DFT results

rutile GeO2 (-3% (001) biaxial strain) was studied in PET-OMAD-S (machine-learned potential), where its cell volume per atom equals 9 Å³/atom. In experiments on unstrained GeO2 (P42/mnm), the volume is 9.26 Å³/atom (diffraction).

cadmoselite (CdSe) (-2% axial strain in the [0001] direction) was studied in bond-order (force field), where its cell volume per atom equals 27 Å³/atom. In experiments on unstrained CdSe (P63mc), the volume is 28.05 Å³/atom (diffraction).

Sn2GeSiO8 (P-4m2) was studied in PET-OMat-S (machine-learned potential), where its cell volume per atom equals 24 Å³/atom.

WZ AlAs was studied in PBE+D3(BJ), where its cell volume per atom equals 23 Å³/atom. In experiments on AlAs (F-43m), the volume is 22.67 Å³/atom (diffraction).